## monoclinic Mn3Al6C2 (space group C2)
r²SCAN results
mean atomic volume: 13.5 A^3/atom

## gamma-ferric oxyhydroxide (space group Cmc21)
r2SCAN+rVV10 results
mean atomic volume: 9.1 A^3/atom
expt.: volume 9.32 Å³/atom (diffraction)

## trigonal Na2SrS2 (space group P-3m1)
HSE results
mean atomic volume: 24.6 A^3/atom

## monoclinic Y17Bi3HF59 (space group Pm)
r²SCAN results
mean atomic volume: 12.2 A^3/atom

## hexagonal BaSr2PN (space group P63/mmc)
r²SCAN results
mean atomic volume: 27.0 A^3/atom

## Mg3Zr4N7 (space group C2/m)
r2SCAN+rVV10 results
mean atomic volume: 11.4 A^3/atom

## monoclinic InSb3O6 (space group C2)
r2SCAN+rVV10 results
mean atomic volume: 15.5 A^3/atom

## hexagonal GaAlTeSe (space group P63mc)
r2SCAN+rVV10 results
mean atomic volume: 27.6 A^3/atom

## monoclinic Cs2Hg2CdTe3S (space group C2/m)
r²SCAN results
mean atomic volume: 37.9 A^3/atom

## ZrNF (space group P21/m)
r²SCAN results
mean atomic volume: 12.8 A^3/atom

## rhombohedral RuIr3GaGe3 (space group R3)
r2SCAN+rVV10 results
mean atomic volume: 14.6 A^3/atom

## LiTaO3 (space group Pnma)
r2SCANh results
mean atomic volume: 10.1 A^3/atom
expt.: LiTaO3 (R3c): volume 10.57 Å³/atom (293 K, diffraction)